First-principles data

Formula & Symmetry & Case & Functional & Remark & Result & expt. \\
\hline
rock-salt zinc monoxide & - & -1% (110) biaxial strain & GW (G₀W₀@PBE) & - & calculated smallest direct gap 2.969 eV & unstrained ZnO (P63mc): band gap = 3.2 eV (300 K) \\
Re$_3$Mn$_3$In$_2$C$_2$ & P-4m2 & -4.5% (001) biaxial strain, out-of-plane dimension fixed & SCAN & not the ground state & net moment 0.78 μB per atom & - \\
GeSi$_2$N$_4$ & Imma & +1.6% (001) biaxial strain & HSE06@PBE & - & calculated band gap 2.97 eV & - \\
La$_2$FeAlO$_6$ & Pmmm & - & rev-vdW-DF2 & - & density of states within about 0.2 eV of the Fermi level 0.278 states/eV per atom; spin polarisation near the Fermi level -60.14 % & - \\
zinc metasilicate ilmenite & - & - & rigid-ion Morse (force field) & - & elastic constant C44 64.36 GPa & - \\
LiC12 & P6/mmm & +2.4% uniaxial strain along [1-100] & PBE+D3(BJ) & - & calculated band gap 0.00 eV & unstrained LiC12 (P6/mmm): band gap = 0 eV (a metal, no gap) \\
lead zirconate titanate 50/50 & P4mm & -1% (001) biaxial strain & HSE06 hybrid DFT & - & calculated band gap 2.96 eV & - \\
HfWCSi & R3m & - & MACE-MPA-0 (machine-learned potential) & - & energy of formation -0.35 eV per atom & - \\
MgTiH$_3$ & Cmcm & - & DFT-LDA & - & calculated band gap 0.00 eV & - \\
SnGeSi2O8 & Immm & +3% shear strain between [001] and [100] & rigid-ion Morse (force field) & - & energy relative to the unstrained cell -4.757 meV/atom; shear stress -0.934 GPa & - \\
Al$_4$PAs$_3$ & Pmm2 & +2% (001) biaxial strain & GW (G₀W₀@PBE) & - & calculated smallest direct gap 1.825 eV & - \\
zinc-blende cadmium(II) selenide & - & - & HSE03 & - & calculated band gap 1.38 eV & band gap = 1.7 eV (zincblende, 300 K) \\
SrCaO$_2$ & R-3m & - & r2SCAN meta-GGA & - & energy of formation -3.07 eV per atom & - \\
Ba3PbO & Pm-3m & on the lattice of Sr3PbO & DFT-LDA & - & bulk modulus 85 GPa & - \\
silicon(IV) oxide & P6$_2$22 & -1.2% (0001) biaxial strain & DFT (PBE) & - & energy relative to the unstrained cell 1.990 meV/atom; mean in-plane stress, positive in tension -1.720 GPa & - \\
hafnium germanate & Cmmm & +1% (001) biaxial strain & DFT (PBE) & - & hole mass (harmonic mean over directions) 1.720 m_e & - \\
PbSi$_5$C$_5$Sn & P3m1 & - & rev-vdW-DF2 & - & lattice constant a 3.123 Å; lattice constant c 19.48 Å; density 5.315 g/cm³; mean distance to the nearest neighbour 2.008 Å; shortest distance from Pb to its first shell of neighbours 2.805 Å; longest distance from Pb to its first shell of neighbours 3.123 Å & - \\
TiWN$_2$ & P-6m2 & at 4 GPa & rSCAN & doubtful: the average over energy may be far from the value at the Fermi level itself, and can even change the other way & density of states within about 0.2 eV of the Fermi level 0.407 states/eV per atom & - \\
In$_7$Te$_{10}$ & R32 & +2.4% (11-20) biaxial strain & DFT (PBEsol) & - & lattice constant c 19.33 Å; density 5.559 g/cm³; mean distance to the nearest neighbour 2.787 Å; shortest distance from In to its first shell of neighbours 2.745 Å; longest distance from In to its first shell of neighbours 2.869 Å; strain normal to the (11-20) plane -1.521 % & unstrained In7Te10 (R32): a = 14.873, c = 18.91 Å (diffraction) \\
Pt$_3$PdGeSi$_3$ & Pm & - & revTPSS & - & density of states within about 0.2 eV of the Fermi level 0.244 states/eV per atom & - \\
Hf3ZrN2 & Amm2 & -0.75% biaxial strain in the (100) plane & SevenNet-l3i5 (machine-learned potential) & - & energy relative to the unstrained cell 1.586 meV/atom; mean in-plane stress, positive in tension -2.147 GPa & - \\
TaN & P-62m & - & DFT (PBE) & - & energy of formation -1.16 eV per atom & TaN (phase not stated): formation enthalpy = -58.2 kcal/mol (298 K) \\
MoSSe & P-3m1 & - & DFT (PBE) & - & calculated band gap 0.53 eV & MoSSe (Janus 1H monolayer, P3m1): optical gap = 1.75 eV (monolayer, 77 K, photoluminescence) \\
Cd$_3$In$_2$GeO$_8$ & Cm & +2.25% (001) biaxial strain & SevenNet-0 (machine-learned potential) & - & volume 14.2 Å³ per atom & - \\